DFT results

* NaBiTi2O6 (R3, rhombohedral): DFT (PBEsol) theoretical energy gap 2.66 eV [expt.: Bi0.5Na0.5TiO3 (rhombohedral perovskite, R3c): band gap = 3.3 eV]
* RhCo, slab model of the (001) surface, about 8 Å thick ({10-11} on the underlying hexagonal axes), with Ni for the outermost Co: DFT (LDA) theoretical energy gap 0.00 eV
* CoAuTl2Al2 (R-3m, rhombohedral), (11-20) surface, 6.3 Å film: DFT (PBE) theoretical energy gap 0.00 eV
* BiSbSe2Te (R3m, rhombohedral), two-dimensional (2D) nanosheet, 2 layers: hybrid DFT (HSE06) theoretical energy gap 0.94 eV [expt.: bulk BiSbSe2Te (alloy, R-3m): band gap = 0.16 eV (300 K, onset of infrared transmittance)]
* MgCdZn2O4 (Amm2): HSEsol theoretical energy gap 2.14 eV
* NbTe4 (P4/mcc, tetragonal), (110) surface, 9.2 Å film: hybrid DFT (HSE06) (remark: doubtful: the step to a band edge, which was taken from another method's bands, may not hold here) theoretical energy gap 0.00 eV [expt.: bulk NbTe4 (P4/mcc): band gap = 0 eV (metallic, no gap)]
* Ge3SSeTe (Cm, monoclinic), (010) surface, 4.0 Å film: HSE06@PBE theoretical energy gap 1.52 eV
* In6SbAs2P3 (P31m, trigonal): r2SCAN+rVV10 theoretical energy gap 0.31 eV
* Cs2SnGeBr3Cl3 (Pmmm, orthorhombic): PBE+D3 theoretical energy gap 0.44 eV
* Cs2PdBiAs (Amm2, orthorhombic): DFT (PBE) theoretical energy gap 0.53 eV
* orthorhombic CsPbBr3 (Pnma, orthorhombic), (010) surface, 4.7 Å film: HSE06@PBE theoretical energy gap 4.65 eV
* HfWO4 (P21, monoclinic), (001) surface, 15.6 Å film: DFT (r2SCAN) theoretical energy gap 0.00 eV